* Fe2Zn13S6Se9 (space group #1), distant dopant pair: HSE unit cell dimension a 6.849 angstrom, lattice parameter b 9.692 angstrom, lattice parameter c 10.50 angstrom, shortest Fe–Fe distance 5.498 angstrom
* V4PS8 (space group F-43m): GGA-PBEsol unit cell dimension a 9.438 angstrom
* W2BiCuO8 (space group #1), vanadium-for-tungsten substitution (site 2 of 2), 1 in every 8 substituted: GGA-PBEsol unit cell dimension a 4.974 angstrom, lattice parameter b 5.987 angstrom, lattice parameter c 6.175 angstrom, average bond length at the dopant site (6 nearest neighbors) 1.926 angstrom, change in average atomic volume -1.405 %
* Ag2CO3 (space group P21/m): r²SCAN unit cell dimension a 3.180 angstrom, lattice parameter b 9.643 angstrom, lattice parameter c 4.903 angstrom; vs expt.: a = 4.852, b = 9.553, c = 3.255 Å (diffraction structure refinement, on the paper's own axes)
* Rh5Cr2V (space group #139): GGA-PBEsol unit cell dimension a 5.302 angstrom, lattice parameter c 7.374 angstrom, mass per unit volume 10.72 g/cm3, avg. NN distance r_NN 2.629 angstrom, mean interatomic distance between rhodium and its 12 nearest neighbouring atoms 2.637 angstrom
* orthorhombic Mo2C, N_C defect, 1 in every 8 substituted: r²SCAN unit cell dimension a 4.736 angstrom, lattice parameter b 6.052 angstrom, lattice parameter c 5.199 angstrom, average bond length at the dopant site (6 nearest neighbors) 2.109 angstrom, change in average atomic volume -0.251 %
* ordered Sn0.125Si0.875C (space group #25): HSE unit cell dimension a 3.131 angstrom, lattice parameter b 6.275 angstrom, lattice parameter c 8.877 angstrom
* Ga (space group #63): r²SCAN unit cell dimension a 2.787 angstrom, lattice parameter b 7.905 angstrom, lattice parameter c 3.286 angstrom, mass per unit volume 6.396 g/cm3, avg. NN distance r_NN 2.692 angstrom, closest atom–atom distance 2.692 angstrom; vs expt.: a = 2.9, b = 8.13, c = 3.17 Å (257 K, diffraction, on the paper's own axes); Ga (alpha (A11), Cmce): density = 5.91 g/cm³
* Mn5FeCo6 (space group Cmmm): r²SCAN unit cell dimension a 4.019 angstrom, lattice parameter b 12.05 angstrom, lattice parameter c 5.678 angstrom
* PbB2Se4 (space group #97): HSE unit cell dimension a 7.535 angstrom, lattice parameter c 5.500 angstrom, mass per unit volume 5.794 g/cm3, avg. NN distance r_NN 2.225 angstrom, closest atom–atom distance 2.062 angstrom
* Ga4Pt3IrSr2 (space group #21), In_Ga defect (site 3 of 3), 1 in every 12 substituted: r²SCAN unit cell dimension a 6.148 angstrom, lattice parameter b 6.158 angstrom, lattice parameter c 10.44 angstrom, average bond length at the dopant site (5 nearest neighbors) 2.677 angstrom, change in average atomic volume 1.679 %
* Ga5In2P7 (space group #8), Zn_Ga defect (site 1 of 5), 1 in every 10 substituted: r²SCAN unit cell dimension a 13.08 angstrom, lattice parameter b 3.906 angstrom, lattice parameter c 11.93 angstrom, average bond length at the dopant site (4 nearest neighbors) 2.367 angstrom, change in average atomic volume -0.272 %
* Na2RuF6 (space group P-31m): r²SCAN unit cell dimension a 5.409 angstrom, lattice parameter c 4.644 angstrom
* Al3Pd2La (space group #191), In_Al defect, In doping level: 16.7%: r²SCAN unit cell dimension a 5.535 angstrom, lattice parameter c 4.303 angstrom, average bond length at the dopant site (8 nearest neighbors) 2.795 angstrom, change in average atomic volume 3.153 %
* Y9In3O2 (space group P-3m1), Cd substituting for In (site 1 of 2), 1 in 6: r²SCAN unit cell dimension a 6.809 angstrom, lattice parameter c 8.358 angstrom, average bond length at the dopant site (12 nearest neighbors) 3.404 angstrom, change in average atomic volume -0.068 %
* BiPd5Se2, In_Bi defect in a sheet, 1 in every 4 substituted: r²SCAN unit cell dimension a 4.115 angstrom, height difference Δz between the highest and lowest atoms 6.770 angstrom, average bond length at the dopant site (12 nearest neighbors) 2.844 angstrom, ΔA_atom/A_atom -2.862 %